Computed values

When C28H26Si2 (P-1) is measured, the volume is 11.02 Å³/atom (296 K, diffraction). r2SCAN+D3(BJ) gives C28H26Si2 (space group P-1) an average volume per atom of 10.4 Å^3/atom.